Simulation summary

Compound	Symmetry	System	lab value	Theory	Remark	Result
CdAl$_{4}$SbAs$_{3}$Se	No. 6	+1.5% (100) biaxial strain	-	PET-OMat-S (machine-learned potential)	-	average volume per atom 26.4 A^3/atom
Na2LuScTe4	P2/m	-	-	r²SCAN	doubtful	electron effective mass 0.59 m_0
C$_{50}$H$_{60}$N$_{4}$S$_{2}$	No. 2	-	-	r2SCAN+D3(BJ)	-	longest N–X distance (X = first-shell neighbor) 1.160 Å
BaMg6Ag4	P-6m2	+6.75% shear strain between [11-20] and [0001]	-	PBEsol	-	DOS near E$_{F}$ (about ±0.4 eV) 0.529 states/eV per atom; E$_{strain}$ 5.050 meV per atom; shear stress σ$_{s}$ 1.216 GPa
Pt2ZnSi2	C2/m	-	-	revTPSS	-	DOS near E$_{F}$ (about ±0.2 eV) 0.282 states/eV per atom
HfTiSSe2Te	Pm	-	-	SCAN+rVV10	doubtful: it includes the strain energy of another functional's geometry	formation energy -1.30 eV/atom
BaAlGeH	No. 156	+0.5% axial strain in the [0001] direction	-	LDA	-	hole conductivity effective mass (directional harmonic mean) 0.618 m_0; E$_{strain}$ 0.050 meV per atom; uniaxial stress σ (positive in tension) 0.244 GPa
Mg$_{2}$AuInS$_{4}$	No. 38	-	-	WC	doubtful: it includes the strain energy of another functional's geometry	energy difference ΔE with respect to the I$\bar{4}$2m ordered configuration 50.94 meV per atom
AgIn	No. 166	-	-	PBEsol	-	formation energy 0.01 eV/atom
C$_{6}$H$_{20}$Cl$_{2}$N$_{2}$O$_{10}$	No. 15	under 3 GPa	-	LDA	-	computed minimum direct band gap 6.023 eV
Ag$_{2}$HgSiSTe$_{3}$	No. 8	-	-	PBEsol	-	average nearest-neighbor distance at the 4-coordinate Ag site 2.688 Å
Al$_{5}$PtNi$_{2}$	No. 139	-	-	optPBE-vdW	-	average volume per atom 13.7 A^3/atom
CuAl$_{2}$O$_{4}$ spinel	-	-0.5% axial strain in the [111] direction	unstrained CuAl2O4 (cubic spinel, Fd-3m): a = 8.086 Å (298 K); unstrained CuAl2O4 (spinel, Fd-3m): density 4.6 g/cm³ (X-ray density)	PBEsol	-	a-axis lattice constant 8.079 Å; crystal density 4.572 g cm⁻³; average nearest-neighbor distance 1.916 Å; shortest O–neighbor distance in the first coordination shell 1.910 Å; longest O–X distance (X = first-shell neighbor) 1.948 Å; average strain perpendicular to the loading direction 0.163 %
ZrMnZn3Hg	R3m	-	-	r²SCAN	doubtful	average volume per atom 16.8 A^3/atom
γ-TeO2	P212121	-2% uniaxial strain along [001]	unstrained TeO2 (P212121): volume 15.23 Å³/atom (diffraction)	rVV10	doubtful: it relaxed to a cell whose proportions differ from the given one's by over 8%	average volume per atom 15.4 A^3/atom
CoNi$_{3}$Cu$_{2}$	No. 156	-	-	PBEsol	-	DOS near E$_{F}$ (about ±0.2 eV) 0.976 states/eV per atom; spin polarisation in the vicinity of the Fermi level -62.02 %; largest local spin magnetic moment μ$_{spin}$ 1.663 μ_B
K$_{2}$SnAs$_{2}$	No. 72	+0.8% axial strain in the [010] direction	-	PBEsol	-	average volume per atom 33.4 A^3/atom
CuSnO$_{2}$	No. 74	-	-	LDA	not the ground state	DOS near E$_{F}$ (about ±0.2 eV) 0.593 states/eV per atom; largest local spin magnetic moment μ$_{spin}$ 0.000 μ_B
RuNi$_{3}$Cu$_{4}$	No. 35	+2.25% [010]/[100] shear strain	-	r²SCAN	-	total magnetic moment per atom 0.35 Bohr magnetons per atom
C$_{18}$H$_{10}$F$_{3}$NO$_{6}$S$_{4}$	No. 2	under 1 GPa	C18H10F3NO6S4 (P-1) at ambient pressure: volume 11.74 Å³/atom (300 K, diffraction)	HSE06+D3(BJ)	doubtful: the cell isn't fully relaxed	average volume per atom 10.9 A^3/atom
Hf$_{2}$Zr$_{7}$C$_{6}$	No. 1	-	-	PET-OMAD-S (machine-learned potential)	without LO-TO splitting	ω$_{max}$(Γ) 593 1/cm
NaSr2Fe2N3	C2/c	-1.5% uniaxial strain along [100]	-	PBEsol	doubtful: the gap is so narrow that the bands may be inverted	hole conductivity effective mass (directional harmonic mean) 0.862 m_0
IrIn$_{2}$	No. 70	-3% (001) biaxial strain	-	r2SCAN+SOC	-	computed band-gap energy 0.00 eV
Hf3Co4Ga	P4/mmm	-	-	BLYP	-	total magnetic moment per atom 0.20 Bohr magnetons per atom